Q: What does rigid-ion Morse (force field) give for ordered Sn₀.₅Si₀.₅O₂ in F4̄3m, cubic (5 GPa) (remark: without LO-TO splitting)?
A: The highest optical phonon frequency at Γ is 1107 1/cm.

Q: What does PET-OMat-S (machine-learned potential) give for Zr₃Si₃N₈ in R3, rhombohedral (remark: without LO-TO splitting)?
A: The highest optical phonon frequency at Γ is 889 1/cm.

Task: estimate the EAM (force field) result for intermetallic CoCu in P6̄m2, hexagonal (remark: without LO-TO splitting).
Answer: highest optical phonon frequency at Γ 294 1/cm

Q: What does PBE+D3(BJ) give for antimony tritelluride (Sb₂Te₃) in R3̄m, rhombohedral ((0001) biaxial strain, ε_∥ = +1%, ε_⊥ = 0) (remark: without LO-TO splitting)?
A: The highest optical phonon frequency at Γ is 164 1/cm.
When unstrained Sb2Te3 (rhombohedral, R-3m) is measured, the highest zone-centre phonon is 165 cm⁻¹ (Raman spectroscopy).

Q: What does r2SCAN give for intermetallic GaZn in P4/mmm, tetragonal (remark: without LO-TO splitting)?
A: The highest optical phonon frequency at Γ is 120 1/cm.

Q: What does PET-OMat-S (machine-learned potential) give for Cs₃BiSbI₉ in P3m1, trigonal (remark: without LO-TO splitting)?
A: The highest optical phonon frequency at Γ is 150 1/cm.

Task: estimate the PET-MAD-S 1.6 (machine-learned potential) result for AlB2-type yttrium diboride (-3% [112̄0] uniaxial strain) (remark: without LO-TO splitting).
Answer: highest optical phonon frequency at Γ 652 1/cm

Task: estimate the PBEsol result for Ni3Al in Fm-3m (at 3 GPa) (remark: without LO-TO splitting).
Answer: highest optical phonon frequency at Γ 343 1/cm

Q: What does PET-MAD-S 1.6 (machine-learned potential) give for ordered CdSi₀.₅Ge₀.₅O₃ in R3, rhombohedral (remark: without LO-TO splitting)?
A: The highest optical phonon frequency at Γ is 748 1/cm.

Q: What does optB88-vdW give for the ruthenium silicide RuSi₂ in Fm3̄m, cubic (at the lattice parameters of CoSi₂) (remark: without LO-TO splitting)?
A: The highest optical phonon frequency at Γ is 376 1/cm.

Task: estimate the PBEsol result for a sheet of WTe2 (-1.6% uniaxial strain in its plane, at right angles to a shortest lattice vector) (remark: without LO-TO splitting).
Answer: highest optical phonon frequency at Γ 249 1/cm

Q: What does PET-OMAD-S (machine-learned potential) give for ordered KCuSe₀.₅Te₀.₅ in P4mm, tetragonal (remark: without LO-TO splitting)?
A: The highest optical phonon frequency at Γ is 162 1/cm.